Simulation summary

Q: What does DFT-LDA give for HgB2C8N8 (space group P-3m1)?
A: The volume is 16 Å³/atom.

Q: What does HSE06 hybrid DFT give for TiRh3 (space group Pm-3m) (-3% [001] uniaxial strain)?
A: The volume is 14 Å³/atom.
As measured, unstrained TiRh3 (Pm-3m) has a volume of 13.96 Å³/atom (diffraction).